DFT results

[PBEsol] WC-type NbN, under 12 GPa pressure: density of states N(E) averaged over approximately EF ± 0.2 eV = 0.119 states/eV per atom, Drude ħω_p (rms average over x, y and z) = 1.828 eV, free-carrier plasma energy in the c direction = 1.558 eV, mean ρ0 × λ over crystal directions = 50.74 10⁻¹⁶ Ω m², in-plane ρλ product = 45.52 10⁻¹⁶ Ω m², ρλ along the c-axis = 65.86 10⁻¹⁶ Ω m²; vs lab value: NbN (Fm-3m): plasma energy 8.89 eV (film, Drude-Lorentz fit to a published dielectric function), plasma energy 9.15 eV (film, Drude-Lorentz fit to a published dielectric function)
[PET-MAD-S 1.6+D3(BJ) (machine-learned potential)] TlGaSeTe (P-6m2): lowest Γ-point phonon frequency excluding acoustic modes (imaginary reported as negative) = 15.56 cm^-1
[PW91] NbMoS4, 2D form, uniaxial strain εyy = +1%, y in-plane and ⊥ shortest lattice vector: density of states N(E) averaged over approximately EF ± 0.2 eV = 0.489 states/eV per atom, E(ε) − E(0) = 0.899 meV atom⁻¹, uniaxial stress (tension positive) = 1.046 N/m
[PBEsol] LaTaO2S2 (R-3m), keeping the ErTaO2S2 lattice: average nearest-neighbor distance ⟨dNN⟩ = 2.267 Å, average of the 8 shortest interatomic distances from the La site = 2.720 Å
[r2SCAN] PbSiC2 (P63mc): theoretical min. direct gap = 1.074 eV
[PBE] KLaZr2O6 (Pmma), +1.5% biaxial strain in (001), no Poisson relaxation: theoretical min. direct gap = 3.346 eV
[r2SCAN] Ta2Nb4CN2 (C2), -1% uniaxial strain along [001]: longest Nb bond length in the first coordination shell = 2.175 Å, mean ε_trans = 0.284 %
[HSE06] Cd3S2Se (P-3m1): theoretical band gap = 0.69 eV
[PBE] Sr2HfRuO6 (P4/mbm) (remark: doubtful: it includes the strain energy of another functional's geometry): enthalpy of formation = -2.50 eV/atom
[PBEsol] HfWTi2O8 (Pmm2), +0.75% biaxial strain in the (001) plane: cell volume per atom = 17.3 Å3/atom
[PBE] LiBi (P4/mmm): theoretical density = 7.477 g/cm3, average nearest-neighbor distance ⟨dNN⟩ = 3.179 Å, a-axis lattice constant = 3.387 Å, lattice constant c = 4.180 Å, average of the 12 shortest interatomic distances from the Li site = 3.248 Å; vs lab value: density 7.43 g/cm³ (tetragonal, X-ray), a = 3.37, c = 4.26 Å (α)
[PBEsol] cubic CsSrBr3: relative permittivity εr (electronic contribution, averaged over directions) = 2.894, static refractive index n(0) averaged over directions = 1.701, optical anisotropy Δn (ne − no) = 0.000
[PBEsol] NiAl (R-3m) (remark: doubtful): lattice constant c = 11.58 Å
[rev-vdW-DF2] WTa3Se2Te6 (P3m1): cell volume per atom = 25.5 Å3/atom
[PET-OMAD-S (machine-learned potential)] InBP2 (R3m), +2.4% biaxial strain in (0001), no Poisson relaxation: E(ε) − E(0) = 10.68 meV atom⁻¹, average in-plane stress (tensile positive) = 3.796 GPa
[PBE+D3(BJ)] ZnAl2HfO6 (P-3m1): effective mass of electrons = 1.56 m₀
[rev-vdW-DF2] GeSe2 (P-3m1): density of states N(E) averaged over approximately EF ± 0.2 eV = 0.316 states/eV per atom, average Fermi velocity = 3.296 10⁵ m/s
[LDA] Fe2Co2Ni (R3m): theoretical band gap = 0.00 eV
[HSE06@PBE] AgInAsCl (P3m1), (0001)-plane biaxial strain: +2%: theoretical min. direct gap = 0.936 eV
[optB88-vdW] LuAl3C3 (P63/mmc) (remark: doubtful: it includes the strain energy of another functional's geometry): enthalpy of formation = -0.51 eV/atom
[revTPSS] WMoO6 (P4mm): cell volume per atom = 14.4 Å3/atom
[optB88-vdW] WMoS2Se2 (P3m1), -2.4% biaxial strain in the (0001) plane (remark: doubtful: the gap is so narrow that the bands may be inverted): effective mass of electrons = 0.72 m₀
[BLYP] BaSnZr2O6 (Amm2): cell volume per atom = 15.7 Å3/atom
[PBE+D3(BJ)] In4Se3S (P3m1): lowest Γ-point phonon frequency excluding acoustic modes (imaginary reported as negative) = 18.11 cm^-1
[r2SCAN] phenacite-type Ge3N4, (0001)-plane biaxial strain: +3% (remark: without LO-TO splitting): top zone-centre optical mode = 861 cm^-1; vs lab value: unstrained Ge3N4 (Fd-3m): highest zone-centre phonon 856 cm⁻¹ (powder, Raman spectroscopy)
[WC] Mn4Hg3Pd (Im-3m): magnetization M = 0.00 Bohr magnetons per atom
[PBEsol] Cs2Ag2SiGeO6 (C2): theoretical min. direct gap = 1.623 eV
[LDA] CuIn (Pm-3m) (remark: doubtful: it includes the strain energy of another functional's geometry): enthalpy of formation = 0.14 eV/atom
[HSE06@PBE] LaAgOS (P3m1), (0001)-plane biaxial strain: +1.6%: theoretical band gap = 1.41 eV
[PET-OMat-S (machine-learned potential)] wurtzite SiGe (P63mc): shear modulus (VRH average) = 51.93 GPa, aggregate Young's modulus Y (VRH) = 125.4 GPa, ΔE relative to R3 = 4.90 meV atom⁻¹
[PET-MAD-S 1.6 (machine-learned potential)] LiPd2Cd (Fm-3m): cell volume per atom = 15.5 Å3/atom
[rev-vdW-DF2] BAs (P63/mmc), +3% biaxial strain in the (0001) plane, other dimensions held: E(ε) − E(0) = 40.63 meV atom⁻¹, average in-plane stress (tensile positive) = 11.07 GPa